Q: What does PET-OMAD-S (machine-learned potential) give for rhombohedral YTlS<sub>2</sub> [R-3m, no. 166]?
A: The elastic constant C<sub>44</sub> is 28.26 GPa, the Poisson's ratio (Hill) is 0.267, the polycrystalline longitudinal sound velocity is 3.830 km/s, the polycrystalline transverse sound velocity is 2.161 km/s and the elastic Debye temperature θ<sub>D</sub> is 244.6 K.

Q: What does PBEsol give for B1 scandium monoselenide?
A: The elastic constant C<sub>44</sub> is 23.30 GPa, the ħω_p (directional average) is 6.108 eV, the orientationally averaged ρλ figure of merit is 9.407 10⁻¹⁶ Ω m², the Poisson's ratio (Hill) is 0.294, the polycrystalline longitudinal sound velocity is 5.343 km/s and the polycrystalline transverse sound velocity is 2.884 km/s.

Task: estimate the PBE result for L12 InSc<sub>3</sub>.
Answer: elastic constant C<sub>44</sub> 40.56 GPa, Poisson's ratio (Hill) 0.271, polycrystalline longitudinal sound velocity 4.850 km/s, polycrystalline transverse sound velocity 2.717 km/s and elastic Debye temperature θ<sub>D</sub> 316.1 K
When InSc3 (P63/mmc) is measured, the Debye temperature is 343 K (from elastic constants, sound velocity).

Q: What does LDA give for B2 ScRu [Pm-3m]?
A: The elastic constant C<sub>44</sub> is 48.38 GPa, the Poisson's ratio (Hill) is 0.341, the polycrystalline longitudinal sound velocity is 5.606 km/s, the polycrystalline transverse sound velocity is 2.755 km/s and the elastic Debye temperature θ<sub>D</sub> is 370.3 K.

Q: What does PET-OMAD-S (machine-learned potential) give for tetragonal palladium monosulfide [P4<sub>2</sub>/mmc, no. 131]?
A: The elastic constant C<sub>44</sub> is 13.61 GPa, the Poisson's ratio (Hill) is 0.420, the polycrystalline longitudinal sound velocity is 4.538 km/s, the polycrystalline transverse sound velocity is 1.689 km/s and the elastic Debye temperature θ<sub>D</sub> is 216.4 K.

Task: estimate the PET-MAD-S 1.6 (machine-learned potential) result for SnSi5 [I-4m2].
Answer: elastic constant C<sub>44</sub> 56.88 GPa, Poisson's ratio (Hill) 0.253, empirically predicted hardness H<sub>V</sub> 6.869 GPa, polycrystalline longitudinal sound velocity 6.545 km/s, polycrystalline transverse sound velocity 3.763 km/s and elastic Debye temperature θ<sub>D</sub> 441.9 K

Q: What does PBEsol give for zincblende zinc monoselenide [F-43m, no. 216]?
A: The elastic constant C<sub>44</sub> is 39.59 GPa, the Poisson's ratio (Hill) is 0.308, the polycrystalline longitudinal sound velocity is 4.405 km/s, the polycrystalline transverse sound velocity is 2.321 km/s and the elastic Debye temperature θ<sub>D</sub> is 274.0 K.
Experimentally, it has a C44 of 40.6 GPa (zinc blende), a Poisson's ratio of 0.29, a longitudinal speed of sound of 4.37 km/s, a transverse speed of sound of 2.46 km/s and a Debye temperature of 270 K (cubic, single crystal).

Task: estimate the PBEsol result for cubic LaZn [Pm-3m, no. 221] (on the lattice of MgLa).
Answer: elastic constant C<sub>44</sub> 23.46 GPa, ħω_p (directional average) 4.066 eV, orientationally averaged ρλ figure of merit 13.45 10⁻¹⁶ Ω m², Poisson's ratio (Hill) 0.180, polycrystalline longitudinal sound velocity 2.995 km/s and polycrystalline transverse sound velocity 1.871 km/s

Q: What does PBEsol give for trigonal GaSrGeH [P3m1, no. 156] (+2% biaxial strain in the (0001) plane)?
A: The elastic constant C<sub>44</sub> is 40.23 GPa, the energy difference ΔE with respect to the unstrained lattice is 6.635 meV atom⁻¹, the average in-plane stress (tensile positive) is 2.866 GPa, the Poisson's ratio (Hill) is 0.159, the polycrystalline longitudinal sound velocity is 4.405 km/s and the polycrystalline transverse sound velocity is 2.806 km/s.

Task: estimate the PBEsol result for cubic zinc telluride [F-43m, no. 216] (at 2 GPa).
Answer: elastic constant C<sub>44</sub> 33.51 GPa, Poisson's ratio (Hill) 0.319, polycrystalline longitudinal sound velocity 3.951 km/s, polycrystalline transverse sound velocity 2.037 km/s and elastic Debye temperature θ<sub>D</sub> 226.4 K
When ZnTe (F-43m) at ambient pressure is measured, the C44 is 31.2 GPa (300 K), the Poisson's ratio is 0.31 and the longitudinal speed of sound is 3.8 km/s (298 K). When ZnTe (cubic, F-43m) at ambient pressure is measured, the Debye temperature is 225 K (single crystal).

Q: What does PET-OMat-S (machine-learned potential) give for trigonal InB<sub>2</sub>P<sub>2</sub>As [P3m1, no. 156]?
A: The elastic constant C<sub>44</sub> is 51.87 GPa, the Poisson's ratio (Hill) is 0.271, the empirically predicted hardness H<sub>V</sub> is 7.733 GPa, the polycrystalline longitudinal sound velocity is 5.960 km/s, the polycrystalline transverse sound velocity is 3.342 km/s and the elastic Debye temperature θ<sub>D</sub> is 435.0 K.

Q: What does PET-OMAD-S (machine-learned potential) give for MgCdSe2 [P3m1]?
A: The elastic constant C<sub>44</sub> is 11.09 GPa, the Poisson's ratio (Hill) is 0.377, the polycrystalline longitudinal sound velocity is 3.779 km/s, the polycrystalline transverse sound velocity is 1.679 km/s and the elastic Debye temperature θ<sub>D</sub> is 187.6 K.

Q: What does PBE+D3(BJ) give for fluorite-type LuH2 [Fm-3m]?
A: The elastic constant C<sub>44</sub> is 81.69 GPa, the ħω_p (directional average) is 5.140 eV, the orientationally averaged ρλ figure of merit is 13.77 10⁻¹⁶ Ω m², the Poisson's ratio (Hill) is 0.229, the polycrystalline longitudinal sound velocity is 4.369 km/s and the polycrystalline transverse sound velocity is 2.591 km/s.

Q: What does PET-OMAD-S (machine-learned potential) give for rutile germanium(IV) oxide [P4<sub>2</sub>/mnm, no. 136] (at 8 GPa)?
A: The elastic constant C<sub>44</sub> is 157.0 GPa and the Poisson's ratio (Hill) is 0.323.
Experiment gives GeO2 (rutile structure, P42/mnm) at ambient pressure a C44 of 161.5 GPa (298 K). Experiment gives GeO2 (tetragonal, P42/mnm) at ambient pressure a Poisson's ratio of 0.26.

Task: estimate the PBEsol result for tetragonal ordered Ga<sub>0.5</sub>In<sub>0.5</sub>As [P-4m2, no. 115].
Answer: elastic constant C<sub>44</sub> 40.73 GPa, Poisson's ratio (Hill) 0.278, empirically predicted hardness H<sub>V</sub> 4.774 GPa, polycrystalline longitudinal sound velocity 4.343 km/s, polycrystalline transverse sound velocity 2.407 km/s and elastic Debye temperature θ<sub>D</sub> 271.4 K

Q: What does PBE give for rocksalt zirconium(III) nitride?
A: The elastic constant C<sub>44</sub> is 119.3 GPa, the Poisson's ratio (Hill) is 0.251, the polycrystalline longitudinal sound velocity is 7.925 km/s, the polycrystalline transverse sound velocity is 4.572 km/s and the elastic Debye temperature θ<sub>D</sub> is 656.6 K.
As measured, it has a C44 of 138 GPa (295 K, neutron scattering), a Poisson's ratio of 0.25 and a Debye temperature of 515 K (B1, calorimetric, computed per mole of metal atoms only, low-temperature specific heat).